trigonal InAlPAs (#156) was studied in r²SCAN, where its calculated band gap equals 1.73 eV. Within GGA-PBE, orthorhombic Pb2HfTiS6 (#25) is found to have a calculated band gap of 0.59 eV. Within LDA, SrTiNi2Bi2 (R3m) is found to have a calculated band gap of 0.00 eV. Within revTPSS, monoclinic Co3Ni4Cu (#10) is found to have a calculated band gap of 0.00 eV. Within rev-vdW-DF2, hexagonal BeAl (#187) (under 16 GPa pressure) is found to have a calculated band gap of 0.00 eV. trigonal LaLuO3 (#156) was studied in GGA-PBE, where its calculated band gap equals 4.12 eV. As measured, LaLuO3 (Pnma) has an optical gap of 5.6 eV (at an unstated temperature, on a single crystal). AgF (Pm-3m) was studied in r²SCAN, where its calculated band gap equals 0.00 eV. When AgF (Fm-3m) is measured, the band gap is 2.8 eV (4.8 K). An atomically thin sheet of Ge2SeTe was studied in GLLB-SC, where its calculated band gap equals 1.09 eV.